Calculated properties

* tetragonal W₂NbB₂ (P4/mbm, tetragonal): DFT-PBEsol average volume per atom 11.7 Å^3/atom
* monoclinic K₃RbSn₂As₄ (Cm, monoclinic): DFT-HSE06 largest normal-mode wavenumber at the simulation cell's Brillouin-zone center 236.6 1/cm
* hexagonal CrS (P6₃/mmc, hexagonal): HSEsol (remark: not the ground state; doubtful; without LO-TO splitting) ω_max(Γ) 287 1/cm
* orthorhombic KLiO (Cmce, orthorhombic): DFT-r2SCAN (remark: without LO-TO splitting) ω_max(Γ) 677 1/cm
* orthorhombic MoP₂ (Cmc2₁, orthorhombic), +2% biaxial strain in (100), no Poisson relaxation: DFT-HSE06 calculated band gap 0.00 eV [lab value: unstrained MoP2 (orthorhombic Cmc21): band gap 0 eV (metallic, no gap)]
* MgSc2O4 (Imma): DFT-HSE06 θD from elastic constants 641.3 K
* trigonal InGaSTe (P3̄m1, trigonal): HSE06+D3(BJ) average volume per atom 26.7 Å^3/atom
* Ir2CdGa (P4/mmm): DFT-HSE06 softest optical mode frequency at q = 0 (negative if unstable) 95.97 1/cm